First-principles data

DFT-r2SCAN gives tetragonal Hf<sub>4</sub>Zr<sub>2</sub>SiGeO<sub>16</sub> (No. 115) a hole mass (harmonic mean over directions) of 3.007 m_e.
DFT-r2SCAN gives rhombohedral Hf<sub>4</sub>TiC<sub>2</sub>N<sub>3</sub> (No. 160) a lattice constant a of 3.209 Å, a lattice constant c of 38.94 Å, a density of 11.88 g/cm³, a mean distance to the nearest neighbour of 2.240 Å, a shortest distance from Ti to its first shell of neighbours of 2.190 Å and a longest distance from Ti to its first shell of neighbours of 2.219 Å.
Experimentally, unstrained CsCl (Pm-3m) has a band gap of 8.1 eV. GW (G0W0 from PBE) predicts that rock-salt CsCl (No. 225) (-2% uniaxial deformation along [110]) has a calculated band gap of 7.55 eV.
PET-MAD-S 1.6 (machine-learned potential) predicts that hexagonal K<sub>6</sub>SbBi (No. 187) has a shear modulus (Hill average) of 7.60 GPa, a Young's modulus (Hill average) of 18.94 GPa, an elastic constant C11 of 25.17 GPa, an elastic constant C12 of 9.96 GPa, an elastic constant C13 of 4.00 GPa and an elastic constant C33 of 26.12 GPa.
As measured, Ge (Fd-3m) has a shear modulus of 54.5 GPa (isotropic aggregate from single-crystal elastic constants) and a Young's modulus of 131.6 GPa (isotropic aggregate from single-crystal elastic constants). CHGNet 0.3.0 (machine-learned potential) predicts that 4H-Ge (No. 194) has a shear modulus (Hill average) of 3.53 GPa, a Young's modulus (Hill average) of 10.36 GPa, an elastic constant C11 of 57.56 GPa, an elastic constant C12 of 52.18 GPa, an elastic constant C13 of 50.61 GPa and an elastic constant C33 of 58.95 GPa.
PET-MAD-S 1.6+D3(BJ) (machine-learned potential) gives tetragonal HgClI (No. 115) an energy of formation of -0.67 eV per atom.
PBE+D3(BJ) gives tetragonal ordered Zn<sub>0.5</sub>Hg<sub>0.5</sub>Cl<sub>2</sub> (No. 115) a mean electron mass of 0.49 electron masses.
DFT-PBEsol predicts that HfTi2MoO8 (Imm2) has an energy of formation of -2.91 eV per atom.
DFT-PBE predicts that Mg3ZnO4 (Pm-3m) (+2.4% uniaxial strain along [111]) has a calculated band gap of 2.24 eV.
As measured, unstrained LiOH (P4/nmm) has a volume of 9.08 Å³/atom (diffraction). r2SCAN+D3(BJ) gives tetragonal LiOH (No. 129) (-1.6% uniaxial deformation along [110]) a volume of 8.3 Å³ per atom.
DFT-PBE gives orthorhombic NbW<sub>2</sub>O<sub>8</sub> (No. 65) a volume of 11.9 Å³ per atom.
DFT-PBEsol gives anti-Ruddlesden–Popper Ba<sub>4</sub>As<sub>2</sub>O (+1.6% (100) biaxial strain) a calculated band gap of 0.54 eV.